| Compound | Space group | System | Theory | Remark | Computed electronic band gap [eV] | measured |
|---|---|---|---|---|---|---|
| (101) Rh3Si surface | I4/mcm | 8.6 Å film | r²SCAN | - | 0.0 | - |
| (101) FeIn2S4 surface | I-42m | 14.8 Å film | HSE | doubtful | 1.4 | bulk FeIn2S4 (alloy, Fd-3m): band gap = 1.38 eV (300 K, optical transmission) |
| (11-20) TaMoN surface | R3m | 7.4 Å film | HSE | - | 0.0 | - |
| (100) arsenopyrite-type RhP2 surface | - | 15.8 Å film | HSE | - | 0.3 | bulk RhP2 (P21/c): band gap = 1.0 eV (298 K, one-figure value compiled from Landolt-Börnstein) |
| Sr2Pd2Si3Ge3 | C2 | - | GGA-PBEsol | - | 0.0 | - |
| MnNiCu2 | I4/mmm | (100) surface, 5.3 Å film | HSE | - | 0.0 | - |
| Sc3Pd2Al3Si | P-62m | (10-10) surface, 18.4 Å film | HSE | - | 0.0 | - |
| Pb3CdS2Se2 | R-3m | - | HSE | - | 1.0 | - |